DFT results

Calculations on AuAgCl6 (gold silver chloride) (P312, trigonal) ((0001) biaxial strain, ε_∥ = +2.25%, ε_⊥ = 0) with DFT (PBEsol) yield a ΔE vs. the undeformed cell of 4.032 meV/atom and a ⟨σ_∥⟩ (tension positive) of 1.374 GPa.
Calculations on Ag1 Al1 Br3 I1 (P1, triclinic) with MS2 yield a m_e* of 0.39 m0.
With DFT (r2SCAN), we obtain for AuAgZn2In2 (P3m1) a mean atomic volume of 20.2 A^3/atom.
With DFT (PBEsol), we obtain for SnCd5SeTe5 (Cm) a formation energy from the elements of -0.31 eV atom⁻¹.
Calculations on As1 Cu3 S3 Se1 (Amm2, orthorhombic) with r2SCAN-L (remark: doubtful: it includes the strain energy of another functional's geometry) yield a formation energy from the elements of -0.24 eV atom⁻¹.
Calculations on elpasolite Cs2NaYBr6 (Fm-3m, cubic) ((001) biaxial strain, ε_∥ = +1.6%, ε_⊥ = 0) with rSCAN yield a ΔE vs. the undeformed cell of 2.214 meV/atom and a ⟨σ_∥⟩ (tension positive) of 0.641 GPa.
Calculations on C4 N4 Nb1 Ta6 W1 (Fmm2, orthorhombic) (under uniaxial strain of +1% in the [010] direction) with DFT (PBEsol) yield a mean atomic volume of 10.9 A^3/atom.
With DFT (PBEsol), we obtain for ScO2 (C2/m) a formation energy from the elements of -2.99 eV atom⁻¹.
Calculations on SnBr2 (tin(II) bromide) (P-3m1, trigonal) with DFT (LDA) (remark: doubtful: it includes the strain energy of another functional's geometry) yield a structural energy difference relative to the Pnma form of 33.64 meV/atom.
Calculations on Ca2Sb2O7 (calcium pyroantimonate) (P21, monoclinic) with DFT (PBEsol) yield a m_e* of 0.57 m0.
Calculations on Co4PtNi3 intermetallic (C2/m, monoclinic) (under biaxial strain of -2.25% in the (100) plane) with DFT (PBEsol) yield a lattice parameter a of 17.07 Å, a b of 2.480 Å, a lattice constant c of 4.207 Å, a density ρ of 11.68 g/cm³, an average nearest-neighbour interatomic distance of 2.424 Å and a shortest center-to-vertex distance in the Pt coordination polyhedron of 2.442 Å.
Calculations on Al1 As3 In3 N1 (P3m1, trigonal) (under biaxial strain of -1.2% in the (0001) plane) with r2SCAN+SOC yield a mean atomic volume of 23.2 A^3/atom.
With PBEsol+DMFT, we obtain for Ni2AgCu5 (C2/m) a highest long-lived on-site d-electron moment in the paramagnetic (PM) phase of 0.222 μ_B, an instantaneous d-shell moment (maximum over sites) of 1.006 μ_B and a quasi-particle mass in units of the bare band mass of 1.706.
Calculations on Ba2Zn2PSbO (Cm) with DFT (r2SCAN) yield a m_e* of 0.27 m0.
Calculations on As1 Te1 (Fm-3m, cubic) (+1.2% shear, axes [001] and [110]) with hybrid DFT (HSE06) yield an electronic DOS in a window of about ±0.2 eV centered on the Fermi energy of 0.469 states/eV per atom and a mean Fermi speed of 16.47 10⁵ m/s.
Calculations on ScCoTiSi2 (C2/m) with DFT (PBEsol) yield an electronic DOS in a window of about ±0.2 eV centered on the Fermi energy of 0.588 states/eV per atom.
Calculations on S1 Se3 Ti1 Zr1 (Pm, monoclinic) with HSE12s yield a calculated band gap E_g of 0.54 eV.
With DFT (r2SCAN), we obtain for HfMoW2O10 (hafnium molybdenum tungsten oxide) (Cm, monoclinic) an electronic DOS in a window of about ±0.4 eV centered on the Fermi energy of 0.164 states/eV per atom, a spin polarization P close to the Fermi level of 11.78 % and a maximum spin magnetic moment on a single atom of 0.881 μ_B.
With PET-OMat-S (machine-learned potential), we obtain for MnFe intermetallic (Pmma, orthorhombic) a formation energy from the elements of -0.02 eV atom⁻¹.
Calculations on Ru2NiAgAl6 intermetallic (Amm2, orthorhombic) with PET-OMat-S (machine-learned potential) yield a lowest optical phonon frequency at Γ (imaginary shown as negative) of -25.57 cm-1.
With DFT (PBEsol), we obtain for a free-standing 2D crystal of GeSb2Te4 (GST124) (uniaxial ε = -2% along the shortest lattice translation) a m_h* (harmonic average over directions) of 0.227 m0, a ΔE vs. the undeformed cell of 2.709 meV/atom and a 2D uniaxial stress σ (positive in tension) of -1.878 N/m.
Calculations on C9Fe3O9Te2 (P-1) (at 1.5 GPa) with r2SCAN+rVV10 yield a lattice parameter a of 6.561 Å, a b of 8.986 Å, a lattice constant c of 12.57 Å, a density ρ of 3.284 g/cm³, an average nearest-neighbour interatomic distance of 1.342 Å and a shortest center-to-vertex distance in the Fe coordination polyhedron of 1.725 Å. As measured, C9Fe3O9Te2 (P-1) has a = 6.947 Å (crystal structure determination, on the paper's own axes).
With hybrid DFT (HSE06), we obtain for Cs2TlAs (Amm2) a mean atomic volume of 45.0 A^3/atom.
Calculations on BI3 (boron triiodide) (P63/m, hexagonal) (P = 8 GPa) with HSE06+D3 yield a calculated minimum direct band gap of 2.591 eV, a Hill-averaged shear modulus G_H of 23.11 GPa, a Young's modulus E in the Hill approximation of 58.84 GPa, an elastic stiffness coefficient c11 of 88.62 GPa, an elastic stiffness coefficient c12 of 24.90 GPa and an elastic stiffness coefficient c13 of 24.53 GPa.
With MACE-MPA-0 (machine-learned potential), we obtain for RuIr6Ag3 (P3m1) a bulk modulus B of 223 GPa.
With MACE-MPA-0 (machine-learned potential), we obtain for Ca3 O6 S1 (R-3, rhombohedral) a lowest optical phonon frequency at Γ (imaginary shown as negative) of 131.8 cm-1.
Calculations on Rb4CdZnSn2 intermetallic (C2/m, monoclinic) with SG4 yield a bulk modulus B of 13 GPa.
Calculations on Ni7Ge4 (Imm2) with MACE-MPA-0 (machine-learned potential) yield a mean atomic volume of 12.4 A^3/atom.
Calculations on InAlPSb (P-4m2) with DFT (PBEsol) yield a lowest optical phonon frequency at Γ (imaginary shown as negative) of 40.35 cm-1.
With DFT (PBEsol), we obtain for MoPtCo intermetallic (Cmmm, orthorhombic) a lowest optical phonon frequency at Γ (imaginary shown as negative) of 106.7 cm-1.
Calculations on Fe4IrCoGe2 (iron iridium cobalt germanide) (P-4m2, tetragonal) with hybrid DFT (HSE06) yield an electronic DOS in a window of about ±0.2 eV centered on the Fermi energy of 0.222 states/eV per atom, a spin polarization P close to the Fermi level of 27.75 % and a maximum spin magnetic moment on a single atom of 3.160 μ_B.
Calculations on CrFe2Ni5 (I4/mmm) (-2% biaxial strain in the (001) plane) with SevenNet-0 (machine-learned potential) yield a ΔE vs. the undeformed cell of 4.758 meV/atom and a ⟨σ_∥⟩ (tension positive) of -3.651 GPa.